DFT results

* GaInK₂S₄ (space group #82): SCAN0 calculated Eg 4.2 eV
* NbHfO₄ (space group #119), 12 GPa: DFT-HSE06 calculated Eg 0.0 eV
* Al₄As₃Sb (space group #25), 6 GPa: TASK calculated Eg 1.5 eV
* HgZnS₂ (space group #31): M06-2X calculated Eg 3.9 eV
* MoWSi₃C₅ (space group #160): LAK calculated Eg 0.0 eV
* Ga₄P₂AsSb (space group #82): DFT (LDA) calculated Eg 0.7 eV
* CrB-type NbB (space group Cmcm), +4.5% biaxial strain in the (010) plane: DFT-HSE06 calculated Eg 0.0 eV [measured: unstrained NbB (Cmcm): band gap 0 eV (a metal, no gap)]
* Mn₃Nb₂Ti (space group #123), +1% [100] uniaxial strain: DFT-r2SCAN calculated Eg 0.0 eV